Calculated properties

Compound	Space group	Case	Method	Remark	Result	experimental value
V5Ge3	I4/mcm	-	DFT-PBE	-	density of electronic states g(E) within roughly 0.4 eV on either side of the Fermi level 0.767 states/eV per atom	-
trigonal MgSnO2	P3m1	keeping the MgZnO2 lattice	PET-OMat-S (machine-learned potential)	without LO-TO splitting	highest phonon wavenumber at q = 0 (without LO–TO splitting) 717 1/cm	-
monoclinic Ag3NbO4	C2/c	-	DFT-PBE	-	⟨d⟩ from the Nb site to its 4 NNs 1.872 Å	-
monoclinic HfTi2N3	C2/m	biaxially strained by +1.5% in the (001) plane	DFT-PBE	-	calculated Eg 0.00 eV	-
hexagonal Na2Se	P63/mmc	at 0.5 GPa	PBE0+D4	-	calculated Eg 2.63 eV	-
trigonal Ti2ZrCN2	P3m1	uniaxial strain ε = -2% along [1-100]	DFT-PBEsol	-	density of electronic states g(E) within roughly 0.2 eV on either side of the Fermi level 0.364 states/eV per atom; strain energy 5.925 meV/atom; σ (uniaxial, tension positive) -8.825 GPa	-
trigonal ordered AlP0.5As0.5	P3m1	uniaxial strain ε = -1% along [0001]	DFT-PBEsol	-	static εr 11.1	-
monoclinic Fe2Co2Pd3Ni	P2/m	biaxially strained by -1.6% in the (001) plane	PW91	-	total magnetic moment per atom 1.43 μB/atom	-
double perovskite LiSr2ReO6	Fm-3m	-	MACE-MPA-0 (machine-learned potential)	-	ΔHf -2.48 eV atom⁻¹	-
tetragonal LaRu2Cd2B	P4/mmm	(001) in-plane biaxial strain of +4.5%, no out-of-plane cell relaxation	DFT-r2SCAN	-	calculated Eg 0.00 eV	-
MnS2	Fd-3m	-	PET-OMat-S (machine-learned potential)	-	volume 18.4 Å^3/atom	MnS2 (Pa-3): volume = 18.76 Å³/atom (diffraction)
rhombohedral GeC	R-3m	at 4.5 GPa	PBE+D3(BJ)	doubtful	cell parameter a 3.212 Å; c-axis lattice parameter 18.55 Å; nearest-neighbor distance averaged over all atoms 1.855 Å; minimum distance from Ge to its nearest neighbors 1.855 Å; longest Ge bond length in the first coordination shell 1.855 Å	-
rhombohedral ordered Si0.5Ge0.5	R-3m	biaxially strained by -0.5% in the (0001) plane	Tersoff (force field)	-	volume 21.1 Å^3/atom	-
rhombohedral CrGaO3	R32	biaxially strained by +0.75% in the (0001) plane	DFT-PBEsol	-	largest atomic spin magnetic moment 2.648 μB; strain energy 1.176 meV/atom; average in-plane normal stress (+ tensile, − compressive) 2.867 GPa	-
cubic FeRhAl2	Fm-3m	-	DFT-PBEsol	-	bulk modulus K 201 GPa	-
triclinic MgGe2O5	P-1	-	HSE06@PBE	-	calculated minimum direct band gap 4.646 eV	-